Simulation summary

Al₂PbTe₄ in I422 by revPBE → volume 34 Å³/atom
TaTiSi4 in F222 by PBE → volume 14 Å³/atom
Ti₂WHfO₈ in Cm, +4.5% uniaxial strain along [010] by PBEsol → volume 13 Å³/atom
rock-salt LaAs by LDA → volume 28 Å³/atom; vs lab value: volume = 28.72 Å³/atom (diffraction)
rhombohedral Al₄C₃, -1.6% biaxial strain in the (0001) plane by PET-OMat-S (machine-learned potential) → volume 11 Å³/atom; vs lab value: unstrained Al4C3 (R-3m): volume = 11.42 Å³/atom (diffraction)
B20 CoSi in P213, -1.5% uniaxial strain along [110] by PBEsol → volume 10 Å³/atom
Rh2Al5 in P63/mmc, +0.5% biaxial strain in the (10-10) plane by PET-MAD-S 1.6 (machine-learned potential) → volume 15 Å³/atom
InSb₃Se₂Te₄ in Cm by PET-OMat-S+D3(BJ) (machine-learned potential) → volume 29 Å³/atom